First-principles data

formula & symmetry & case & functional & remark & result & measured \\
\hline
Mo1 Si2 V2 & P4/mbm & - & rSCAN & - & cell volume per atom 13 A^3/atom & - \\
Mg1 Te4 Zn3 & P$\bar{4}$3m & -1.5% isotropic strain within the (110) plane & DFT (r2SCAN) & - & cell volume per atom 29 A^3/atom & - \\
Na1 S2 Tl1 Zn1 & C2/m & - & PET-OMAD-S+D3(BJ) (machine-learned potential) & - & cell volume per atom 22 A^3/atom & - \\
B1 burnt lime & - & under uniaxial strain of -1.6% in the [110] direction & DFT-PBEsol & - & lowest ω$_{opt}$(Γ) (< 0 if imaginary) 266.4 cm-1; average high-frequency dielectric constant 3.858; orientationally averaged refractive index in the long-wavelength limit 1.964 & unstrained CaO (Fm-3m): electronic permittivity = 3.27, refractive index = 1.83 (at 589.3 nm, 293 K) \\
As1 Ca2 Rh3 & R$\bar{3}$m & +1% isotropic strain within the (0001) plane & mBEEF & - & DOS within ~0.2 eV of E$_{F}$ 0.485 states/eV per atom; E$_{strain}$ 2.009 meV/atom; mean in-plane normal stress in the tension-positive convention 2.067 GPa & - \\
V4 W1 & R$\bar{3}$m & at a pressure of 12 GPa & DFT (r2SCAN) & - & DOS within ~0.2 eV of E$_{F}$ 1.323 states/eV per atom & - \\
cotunnite-type plumbous bromide & Pnma & at a pressure of 6 GPa & WC & - & calculated bandgap 2.9 eV & PbBr2 (Pnma) at ambient pressure: band gap = 4.1 eV (8 K, two-photon excitation spectroscopy) \\
Mg7 Se2 Te5 & R3m & - & PET-MAD-S 1.6 (machine-learned potential) & - & cell volume per atom 31 A^3/atom & - \\
Ti2CSi & Pmc21 & - & DFT (r2SCAN) & doubtful & dimensionless electron–phonon coupling λ$_{el}$-ph 0.133; mean free path l$_{e}$ of conduction electrons at room temperature 14.04 nm & - \\
C5 Ge1 Si6 & P31m & - & MACE-MPA-0 (machine-learned potential) & without LO-TO splitting & top zone-centre optical mode 700 cm-1 & - \\
Al1 Ga3 N4 & Amm2 & under uniaxial strain of +1.5% in the [001] direction & DFT-PBEsol & - & E$_{strain}$ 1.314 meV/atom; uniaxial stress σ (positive in tension) 2.622 GPa & - \\
Ag1 Au1 Ca6 In4 & I4/mmm & - & hybrid DFT (HSE06) & - & calculated bandgap 0.0 eV & - \\
Ba2 Ge1 In3 & R$\bar{3}$m & - & PET-MAD-S 1.6 (machine-learned potential) & - & E$_{f}$ -0.5 eV atom⁻¹ & - \\
F6 Fe1 La1 & Fm$\bar{3}$m & -1.6% isotropic strain within the (110) plane & hybrid DFT (HSE06) & - & lowest ω$_{opt}$(Γ) (< 0 if imaginary) -53.01 cm-1 & - \\
Si3 Sn1 & Cmcm & -1% isotropic strain within the (001) plane & DFT (r2SCAN) & - & DOS within ~0.2 eV of E$_{F}$ 0.092 states/eV per atom; E$_{strain}$ 2.278 meV/atom; mean in-plane normal stress in the tension-positive convention -1.649 GPa & - \\
Na3HF2 & Immm & +1.6% uniaxial strain along [001] & DFT (r2SCAN) & - & lowest ω$_{opt}$(Γ) (< 0 if imaginary) 154.3 cm-1; average high-frequency dielectric constant 2.090; orientationally averaged refractive index in the long-wavelength limit 1.446 & - \\
Ba2ScRuO6 & R-3m & on the lattice of Ba2LaRuO6 & hybrid DFT (HSE06) & doubtful: differences from other cells or methods may come from unequal k-meshes, smearings or other settings & maximum local spin moment 1.739 μB & unstrained Ba2ScRuO6 (Fm-3m): ordered moment = 2.04 μB (for Ru, 3 K, neutron powder diffraction) \\
As1 B6 P2 Sb3 & P3m1 & -0.8% isotropic strain within the (10$\bar{1}$0) plane & DFT-PBEsol & - & lowest ω$_{opt}$(Γ) (< 0 if imaginary) 62.86 cm-1 & - \\
Al3 Ga1 N4 & C2/m & - & DFT (r2SCAN) & - & lowest ω$_{opt}$(Γ) (< 0 if imaginary) 199.9 cm-1; average lattice thermal conductivity at room temperature 26.33 W/m-K; κ$_{l}$,avg (300 K, no isotope scattering) 26.53 W/m-K & - \\
Ba2 Bi1 La1 O6 & Fm$\bar{3}$m & - & MACE-MPA-0 (machine-learned potential) & - & E$_{f}$ -2.5 eV atom⁻¹ & - \\
Hf2 Mo1 & Cmcm & under uniaxial strain of +2% in the [010] direction & v2-sregTM & - & DOS within ~0.2 eV of E$_{F}$ 1.170 states/eV per atom & - \\
LiBiW2O8 & I-4 & - & hybrid DFT (HSE06) & - & calculated smallest valence-to-conduction band gap at the same k-point 4.656 eV & - \\
Cd1 La2 Si1 & Fm$\bar{3}$m & - & BLYP & - & E$_{f}$ -0.4 eV atom⁻¹ & - \\
L10 iron platinum & P4/mmm & at a pressure of 6 GPa & PBEsol+DMFT & - & largest persistent d-electron local moment in the paramagnet 2.593 μB; largest instantaneous d-shell magnetic moment 2.821 μB & - \\